First-principles data

## BiSbSeTe$_{2}$ (C2/m, #12), +0.8% biaxial strain in the (100) plane
r2SCAN+D3(BJ) results
V/N: 32.2 A^3/atom

## InGaAl2N4 (I-4), -1.2% uniaxial strain along [100]
r2SCAN+D3(BJ)-ATM results
V/N: 11.7 A^3/atom

## NaCoO$_{2}$ (Pmmn, #59), +2% uniaxial strain along [001]
GGA-PBE results
V/N: 10.8 A^3/atom

## GaAlNAs (P3m1, #156)
PET-OMAD-S (machine-learned potential) results
V/N: 16.5 A^3/atom

## MgIrP$_{2}$ (R3m, #160), at 2 GPa
GGA-PBE results
V/N: 20.5 A^3/atom

## HgCl (I4/mmm, #139)
rev-vdW-DF2 results
V/N: 27.6 A^3/atom
lab value: volume = 27.35 Å³/atom (diffraction)

## PbZrO3 (Amm2)
LDA results
V/N: 14.1 A^3/atom
lab value: volume = 14.36 Å³/atom (diffraction)

## Ga$_{3}$NPAs (P3m1, #156)
PET-OMat-S (machine-learned potential) results
V/N: 18.6 A^3/atom

## W4MoN5 (P-6m2), -0.5% uniaxial strain along [0001]
GGA-PBEsol results
V/N: 10.1 A^3/atom

## ordered SrHf$_{0.5}$Zr$_{0.5}$N$_{2}$ (C2/m, #12), +1.5% uniaxial strain along [100]
vdW-DF-C09 results
V/N: 14.3 A^3/atom

## beta-InGaO$_{3}$, -1% uniaxial strain along [010]
PET-OMAD-S (machine-learned potential) results
V/N: 12.3 A^3/atom
lab value: unstrained InGaO3 (P63/mmc): volume = 11.42 Å³/atom (diffraction)

## Mn2SSe (R-3m)
GGA-PBE results
V/N: 18.1 A^3/atom

## AgCo$_{2}$Sn (F$\bar{4}$3m, #216)
MACE-MPA-0 (machine-learned potential) results
V/N: 15.1 A^3/atom

## TiPtIr$_{2}$Si$_{4}$ (Pm, #6), +3% uniaxial strain along [001]
PET-MAD-S 1.6 (machine-learned potential) results
V/N: 15.1 A^3/atom

## ordered SnZr$_{0.5}$Ti$_{0.5}$O$_{3}$ (Amm2, #38)
r²SCAN results
V/N: 13.8 A^3/atom

## SiGe (P3m1)
GFN1-xTB (tight binding) results
V/N: 23.2 A^3/atom

## BN (F$\bar{4}$3m, #216), at 3 GPa
revPBE results
V/N: 5.9 A^3/atom
lab value: BN (F-43m) at ambient pressure: volume = 5.91 Å³/atom (diffraction)

## α-quartz SiO$_{2}$
GGA-PBEsol results
V/N: 12.9 A^3/atom
lab value: volume = 12.58 Å³/atom (diffraction)

## YZrS$_{2}$ (R$\bar{3}$m, #166), at 3 GPa
SevenNet-0 (machine-learned potential) results
remark: doubtful: it relaxed to a cell whose proportions differ from the given one's by over 8%
V/N: 19.0 A^3/atom

## ordered AlP$_{0.8}$As$_{0.2}$ (I$\bar{4}$, #82), -3% biaxial strain in the (001) plane
GGA-PBEsol results
V/N: 20.3 A^3/atom

## ordered Ge$_{0.25}$Si$_{0.75}$ (P3m1, #156), -2.4% biaxial strain in the (0001) plane
Tersoff (force field) results
V/N: 19.9 A^3/atom

## Sb$_{2}$FeGaO$_{6}$ (R3, #146)
SevenNet-0 (machine-learned potential) results
V/N: 13.1 A^3/atom

## ZrGe$_{2}$SiO$_{8}$ (Cmmm, #65), +1.6% biaxial strain in the (001) plane
GGA-PBEsol results
V/N: 10.1 A^3/atom

## Fe3Pt2Ni7 (Pmmm)
GGA-PBE results
V/N: 12.0 A^3/atom